Calculated properties

BaSiF6 (space group R-3m), +2% uniaxial strain along [0001] by DFT-PBEsol → volume 13.1 Å³/atom; vs experimental value: unstrained BaSiF6 (R-3m): volume 13.08 Å³/atom (diffraction)
Ag2In (space group No. 63) by DFT-HSE06 → volume 19.3 Å³/atom
Li2SiS3 (space group No. 9) by DFT-PBEsol → volume 19.1 Å³/atom
Ca3NP (space group No. 194) by r²SCAN+rVV10 → volume 20.9 Å³/atom; vs experimental value: Ca3NP (Pm-3m): volume 21.16 Å³/atom (diffraction)
Hf3TiCN3 (space group No. 47) by DFT-HSE06 → volume 11.3 Å³/atom
Pb2HgS3 (space group No. 63) by DFT-PBEsol → volume 24.1 Å³/atom
TaTi2Si3C6 (space group No. 156) by MS2 → volume 11.9 Å³/atom
zinc-blende BeS (space group F-43m), -2% uniaxial strain along [110] by DFT (LDA) → volume 13.7 Å³/atom
Ti3S3Se2Te (space group No. 156) by GFN1-xTB (tight binding) (remark: doubtful: it relaxed to a cell whose proportions differ from the given one's by over 8%) → volume 17.9 Å³/atom
BaCaIr2Ge6 (space group Amm2), at 12 GPa by MACE-MPA-0 (machine-learned potential) → volume 18.8 Å³/atom
AlN (space group No. 194) by PET-OMat-S+D3(BJ) (machine-learned potential) → volume 8.4 Å³/atom; vs experimental value: AlN (P63mc): volume 10.43 Å³/atom (diffraction)
BeCdSn2Bi4 (space group No. 82) by DFT-HSE06 → volume 34.2 Å³/atom
In3GaAlN5 (space group Cm) by DFT-PBEsol → volume 13.5 Å³/atom
CsVP2 (space group No. 227) by r²SCAN+D3(BJ)-ATM+SOC → volume 32.1 Å³/atom
SrPbHf2S5O (space group No. 44) by DFT-PBEsol → volume 21.4 Å³/atom
Ni3N (space group No. 182) by BEEF-vdW → volume 10.1 Å³/atom
rucklidgeite (PbBi2Te4) by r²SCAN+rVV10 → volume 34.8 Å³/atom
In4BiSb3 (space group I4mm), at 0.5 GPa by DFT-r2SCAN → volume 29.9 Å³/atom
BaCu2Te2 (space group No. 164) by DFT (LDA) → volume 25.2 Å³/atom
WAu5 (space group No. 65) by MACE-MPA-0 (machine-learned potential) → volume 17.7 Å³/atom
Lu3YO (space group No. 221), at 0.5 GPa by DFT-PBEsol → volume 21.5 Å³/atom
Ga5P4As (space group No. 119) by PET-OMAD-S+D3(BJ) (machine-learned potential) → volume 20.0 Å³/atom
PbSn3Te4 (space group No. 65) by optB88-vdW → volume 33.6 Å³/atom
ZrTa2AlC2 (space group P63/mmc) by PET-OMAD-S (machine-learned potential) → volume 13.7 Å³/atom